| formula | symmetry | theory | remark | result | lab value |
|---|---|---|---|---|---|
| Pb3O2Br2 | C2/m | PBEsol | - | volume 25 Å³ per atom | Pb3O2Br2 (Pnma): volume 25.20 Å³/atom (diffraction) |
| CoPd6Al | P4/mmm | r2SCAN | not the ground state; doubtful | density of states within about 0.4 eV of the Fermi level 0.996 states/eV per atom | - |